Simulation summary

Zr₆FeCu₅ (Immm, no. 71) by r2SCAN → average volume per atom 17.0 Å3/atom
Y₃CuSe₆ (P1̄, no. 2) by r2SCAN → average volume per atom 25.3 Å3/atom
chalcopyrite silver gallium diselenide (I4̄2d, no. 122) by PET-OMAD-S (machine-learned potential) → average volume per atom 24.3 Å3/atom; vs observed: volume 24.42 Å³/atom (diffraction)
Y₂CN₂O₂ (P3̄m1, no. 164) by r2SCAN → average volume per atom 13.9 Å3/atom